When scheelite-type scandium orthovanadate is calculated with MS-B86bl, the calculated smallest direct gap is 2.611 eV. Experimentally, ScVO4 (I41/amd) has an optical gap of 3.49 eV (77 K, lowest band of the luminescence excitation spectrum).
When half-Heusler NbRuSb (-1.2% (001) biaxial strain) is calculated with HSEsol, the calculated smallest direct gap is 2.220 eV.
When P (space group Amm2) is calculated with HSE06+D3(BJ), the calculated smallest direct gap is 1.819 eV. Experimentally, P (black phosphorus, Cmce) has a band gap of 0.3 eV (bulk).
When Lu2Ti2O7 (space group C2/m) (+1.5% uniaxial strain along [001]) is calculated with hybrid DFT (HSE06), the calculated smallest direct gap is 5.602 eV, the energy relative to the unstrained cell is 1.296 meV/atom and the uniaxial stress, positive in tension is 1.966 GPa.
We ran hybrid DFT (HSE06) on GaAlO2 (space group R-3m) (remark: doubtful) and found that its calculated smallest direct gap is 1.112 eV.
We ran DD-RSH-CAM on ringwoodite (dimagnesium silicate) and found that its calculated smallest direct gap is 9.217 eV. As measured, Mg2SiO4 (forsterite, Pnma) has an optical gap of 7.5 eV (single crystal, onset of absorption, possibly excitonic, band gap may be higher, optical transmission).
When AgCd2AlTe4 (space group I-42m) is calculated with hybrid DFT (HSE06), the calculated smallest direct gap is 1.769 eV.
We ran DFT (r2SCAN) on Be2CdZn2Te5 (space group R3m) and found that its calculated smallest direct gap is 1.956 eV.
We ran hybrid DFT (HSE06) on SnS2 (stannic sulfide) (space group Pna21) and found that its calculated smallest direct gap is 2.864 eV. In experiments on SnS2 (CdI2 type (C6), P-3m1), the smallest direct gap is 2.88 eV (direct transition, optical absorption).
When InN (indium mononitride) (space group F-43m) is calculated with hybrid DFT (HSE06), the calculated smallest direct gap is 0.540 eV. Experiment gives it a band gap of 0.61 eV (zincblende, direct).
When AlB2N3 (space group P3m1) is calculated with GW (G₀W₀@r²SCAN), the calculated smallest direct gap is 6.177 eV.
When CuGaC4N4 (space group P-43m) (-0.75% uniaxial strain along [111]) is calculated with hybrid DFT (HSE06), the calculated smallest direct gap is 4.785 eV.
We ran PBEsol0 on TiAuAl (space group F-43m) (on the lattice of HfAuAl) and found that its calculated smallest direct gap is 1.792 eV.
When CsZnI3 (space group Cmc21) (at a pressure of 1.5 GPa) is calculated with revM06, the calculated smallest direct gap is 5.646 eV.
When RbCl2 (space group I4/mmm) (constrained to the CsCl2 lattice) is calculated with hybrid DFT (HSE06), the calculated smallest direct gap is 3.809 eV.
When TiGeO4 (space group I-4m2) (-3% (001) biaxial strain) is calculated with SCAN+rVV10, the calculated smallest direct gap is 3.226 eV.
When CdZn2S3 (space group I-4m2) ((001) in-plane biaxial strain of +3%, no out-of-plane cell relaxation) is calculated with evGW0@r²SCAN, the calculated smallest direct gap is 2.849 eV.
When BaCaPBr (space group R-3m) is calculated with DSH, the calculated smallest direct gap is 3.511 eV.
We ran hybrid DFT (HSE06) on Ca3As2 (tricalcium diarsenide) (space group P-3m1) and found that its calculated smallest direct gap is 1.887 eV.
We ran DFT-LDA on Cs2Ba2AsSb (space group P4mm) (at a pressure of 2 GPa) and found that its calculated smallest direct gap is 0.658 eV.
We ran DFT (r2SCAN) on ordered Cd0.25Zn0.75Se (space group R3m) (at a pressure of 3 GPa) and found that its calculated smallest direct gap is 1.523 eV. Experiment gives Cd0.25Zn0.75Se (alloy, F-43m) a band gap of 2.46 eV (film, 15 K, photoluminescence).
When Hg3MoN4 (space group Pmn21) is calculated with hybrid DFT (HSE06), the calculated smallest direct gap is 1.336 eV.
We ran TASK on Pb2Ag2SeTeF2 (space group P4mm) and found that its calculated smallest direct gap is 2.263 eV.
We ran hybrid DFT (HSE06) on ZnGa2SeS3 (space group Cm) and found that its calculated smallest direct gap is 2.699 eV.
We ran r²SCAN0 on TlPF6 (thallous hexafluorophosphate) (space group R-3m) and found that its calculated smallest direct gap is 8.445 eV.
We ran DD-RSH-CAM on Ge2ZrTiO8 (space group Cmm2) (constrained to the Hf2ZrTiO8 lattice) and found that its calculated smallest direct gap is 4.462 eV.
When MgSn2S2Se (space group Immm) is calculated with DFT (r2SCAN), the calculated smallest direct gap is 0.988 eV.
We ran DD-r²SCANH on ordered AlAs0.75Sb0.25 (space group Pmm2) (-0.5% (001) biaxial strain) and found that its calculated smallest direct gap is 1.645 eV.
When TiIrZnAl (space group F-43m) is calculated with CAM-B3LYP, the calculated smallest direct gap is 3.708 eV.
We ran LDA+SOC on Cs2AgIrCl6 (space group P-3m1) and found that its calculated smallest direct gap is 1.605 eV.
We ran optB86b-vdW on BiO2 (space group C2/c) and found that its calculated smallest direct gap is 1.411 eV. As measured, BiO2 (C2/c) has a band gap of 2.0 eV (powder).
We ran hybrid DFT (HSE06) on MgCdSSe (space group P3m1) (at 2 GPa) and found that its calculated smallest direct gap is 2.299 eV.